First-principles data

When Y2C (R-3m) is measured, the work function is 2.9 eV (polycrystal, photoelectron spectroscopy). When Y$_2$C electride (11-20) in R-3m, #166 (film thickness 10.7 Å) is calculated with r2SCAN+rVV10, the work function is 2.86 eV.